DFT results

With DFT-LDA, we obtain for intermetallic ScHfAl in P4/nmm, #129 (remark: doubtful: it includes the strain energy of another functional's geometry) a ΔHf of -0.2 eV per atom.
With vdW-DF2, we obtain for Li₃NbO₄ (lithium niobium oxide) in I4/mmm, #139 ((110) biaxial strain, ε = +1.5%) a strain energy of 2.745 meV/atom and an average in-plane stress (tensile positive) of 2.926 GPa.
With HSE06 hybrid DFT, we obtain for Cd₂SnSeS₃ in Cm, #8 a computed VBM–CBM gap of 2.5 eV.
Calculations on Cd₂HgSe₃ (cadmium mercury selenide) in Cmc2₁, #36 with PET-OMAD-S (machine-learned potential) yield a directionally averaged lattice thermal conductivity κL at 300 K of 1.102 W m-1 K-1 and a directionally averaged lattice thermal conductivity at 300 K without isotope scattering of 1.107 W m-1 K-1.
Calculations on TaW₂N₃ (tantalum tungsten nitride) in R32, #155 with optB88-vdW yield an atomic volume of 10 Å³/atom.
Calculations on ordered GeS₀.₅Te₀.₅ in Cm, #8 with AM05 yield a computed minimum direct band gap of 0.436 eV.
With PET-MAD-S 1.6 (machine-learned potential), we obtain for Mg4SnSSe4 in R3m a bulk modulus B0 of 64 GPa.
With HSE03, we obtain for LaMn₂Ge₂N in Cmmm, #65 ((001) biaxial strain, ε∥ = +2%, ε⊥ = 0) a net magnetic moment μ of 0.0 μB per atom.
With DFT (PBEsol), we obtain for wolframite-type InVO₄ in P2/c, #13 ((100) biaxial strain, ε = -0.75%) a static dielectric constant of 34.
With SevenNet-0 (machine-learned potential), we obtain for Mg2Pt3As in R-3m a Hill shear modulus of 20.58 GPa, a VRH-averaged elastic modulus E of 58.75 GPa, an elastic stiffness constant C11 of 171.5 GPa, an elastic stiffness constant C12 of 114.9 GPa, an elastic stiffness constant C13 of 106.1 GPa and an elastic stiffness constant C33 of 221.1 GPa.
Calculations on intermetallic V₂Cu₅Pd in C222, #21 with DFT (PBEsol) (remark: not the ground state) yield a net magnetic moment μ of 0.4 μB per atom.
Calculations on ordered In₀.₅Ga₀.₅As₀.₂₅Sb₀.₇₅ in Pmm2, #25 with SG4 yield a lowest zone-center optical phonon frequency (negative if imaginary) of 32.42 cm-1.
Calculations on kesterite Cu2ZnGeS4 in I-4 with HSE06 hybrid DFT yield an atomic volume of 19 Å³/atom.
With GAM, we obtain for Ti₃Mo₃Si₄ (titanium molybdenum silicide) in Amm2, #38 (remark: doubtful: it includes the strain energy of another functional's geometry) a ΔHf of -0.9 eV per atom.
Calculations on InTe (indium telluride) in R3m, #160 ((0001) biaxial strain, ε = -3%) with HSE06+D3(BJ) yield a computed minimum direct band gap of 1.628 eV, a strain energy of 13.87 meV/atom and an average in-plane stress (tensile positive) of -2.337 GPa. Experiment gives unstrained InTe (I4/mcm) a band gap of 0.22 eV (polycrystal, optical absorption).
With SevenNet-0 (machine-learned potential), we obtain for TaIrNi in Imm2 (remark: doubtful: it relaxed to a cell whose proportions differ from the given one's by over 8%) a ΔHf of -0.5 eV per atom.
Calculations on intermetallic Sc₂RuAl in Fm3̄m, #225 with r2SCAN meta-GGA (remark: without LO-TO splitting) yield an ω_max(Γ) of 326 cm-1.
Calculations on LiLaYC₃O₉F in P3m1, #156 with DFT (PBEsol) (remark: doubtful: two programs disagree under PBEsol) yield an electron effective mass m* of 1.50 m_e.
With HSE06 hybrid DFT, we obtain for intermetallic SrIn₂ in Imma, #74 an electronic DOS in a window of about ±0.4 eV centered on the Fermi energy of 0.307 states/eV per atom.
With HSE06 hybrid DFT, we obtain for ordered CaAl₃.₅Ga₀.₅O₇ in P1, #1 (remark: doubtful: it includes the strain energy of another functional's geometry) an energy of mixing ΔE_mix (reference states: CaGa₄O₇ and CaAl₄O₇, both in space group C2/c) of 1.042 meV/atom.
With r2SCAN meta-GGA, we obtain for ScO (scandium oxide) in P6₃/mmc, #194 a room-temperature resistivity of 30 micro-ohm cm.
Calculations on EuMnSbF in Pmmn, #59 with DFT (PBEsol) yield a unit cell dimension a of 4.114 Å, a length of lattice vector b of 4.154 Å, a length of lattice vector c of 9.134 Å, a mass per unit volume of 7.397 g/cm3, an average nearest-neighbor distance of 2.558 Å and a shortest F–neighbor distance in the first coordination shell of 2.479 Å.
With PBEsol+D3(BJ), we obtain for BeCuGe₂As₄ in I4̄2m, #121 (remark: doubtful: it includes the strain energy of another functional's geometry) a ΔHf of 0.0 eV per atom.
Calculations on BaGa₂O₄ (barium gallium oxide) in P6₃22, #182 with mBJ yield a computed minimum direct band gap of 5.378 eV.